crystal	symmetry	case	experimental value	method	remark	result
L12 GaFe3	-	-	GaFe3 (Fm-3m): ordered moment 1.7 μB (for Fe)	PBEsol	-	single-crystal elastic constant C44 135.0 GPa; maximum spin magnetic moment on a single atom 2.298 μB; Poisson's ratio ν_H in the Hill approximation 0.345
β-trilithium tantalate	C2/c	P at the O position (P(O)) (site 4 of 4), 1 in 16	-	PBEsol	-	net spin magnetisation per cell 0.999 μB; maximum spin magnetic moment on a single atom 0.317 μB
TlYSeTe (11-20) surface	P-6m2	10.5 Å film	-	HSEsol	doubtful: it includes the strain energy of another functional's geometry	surface energy σ 0.54 J/m²
ZrTiZnGa	I-4m2	Nb substituting for Zr, 1 in 8	-	SG4	doubtful: it includes the strain energy of another functional's geometry	substitution energy 0.38 eV
GaNi2Ca (10-10) surface	P63/mmc	7.1 Å film	-	r²SCAN	-	vacuum work function 3.41 eV
Ag4Au7Pd	P-1	neutral Ag on the Au site (Ag(Au)) (site 4 of 4), 24-atom cell	-	HSE06	-	average DOS within approximately ±0.4 eV of the Fermi level 0.222 states/eV per atom
Al3Cu4PtCo2	P3m1	neutral Cu on the Co site (Cu(Co)) (11-fold site), 30-atom cell, from the pure elements	-	TM	doubtful: it includes the strain energy of another functional's geometry	ΔE_f -0.57 eV
NiCo2PdGe2 (11-20) surface	P3m1	4.0 Å film	-	PBEsol+SOC	-	surface energy σ 1.68 J/m²